CsCl-type cobalt monoaluminide by rVV10 => average volume per atom 11.7 Å^3/atom
TiCoIr₂ (space group P4mm) by PET-OMat-S (machine-learned potential) => average volume per atom 14.2 Å^3/atom
TaGeSi (space group I4mm) by DFT-r2SCAN => average volume per atom 15.3 Å^3/atom
ordered In₀.₅Al₀.₅P (space group P-4m2), -0.8% uniaxial strain along [110] by DFT-PBE => average volume per atom 23.3 Å^3/atom
NiAs-type scandium monotelluride (space group P6₃/mmc) by PW91 => average volume per atom 25.8 Å^3/atom
AgAl (space group P-3m1) by DFT-PBEsol => average volume per atom 16.3 Å^3/atom [experiment: AgAl (R-3m): volume 17.18 Å³/atom (diffraction)]
half-Heusler YAuPb by DFT-PBEsol => average volume per atom 25.5 Å^3/atom [experiment: volume 25.39 Å³/atom (diffraction)]
wurtzite mercuric selenide (space group P6₃mc) by DFT-PBE => average volume per atom 30.8 Å^3/atom [experiment: HgSe (F-43m): volume 28.15 Å³/atom (diffraction)]
delta′-niobium mononitride, -2% biaxial strain in the (0001) plane by DFT-r2SCAN => average volume per atom 10.3 Å^3/atom [experiment: unstrained NbN (P63/mmc): volume 10.55 Å³/atom (diffraction)]
KNO3 (space group R3m) by PET-MAD-S 1.6+D3(BJ) (machine-learned potential) => average volume per atom 14.4 Å^3/atom [experiment: volume 15.53 Å³/atom (298 K, diffraction)]
RbAg₃Cl₄ (space group Pm-3m) by PET-OMAD-S (machine-learned potential) => average volume per atom 23.5 Å^3/atom
GaCu (space group P3m1) by DFT-r2SCAN => average volume per atom 14.0 Å^3/atom
L12 MgAg3 (space group Pm-3m) by DFT-PBE => average volume per atom 18.0 Å^3/atom [experiment: volume 17.34 Å³/atom (diffraction)]
WNbMo₂ (space group Fm-3m) by DFT-PBE => average volume per atom 16.4 Å^3/atom
Lu₂HfB₆ (space group R-3m) by PET-OMAD-S (machine-learned potential) => average volume per atom 10.3 Å^3/atom
D022 titanium trialuminide (space group I4/mmm), +1.5% biaxial strain in the (001) plane by SevenNet-l3i5 (machine-learned potential) => average volume per atom 16.2 Å^3/atom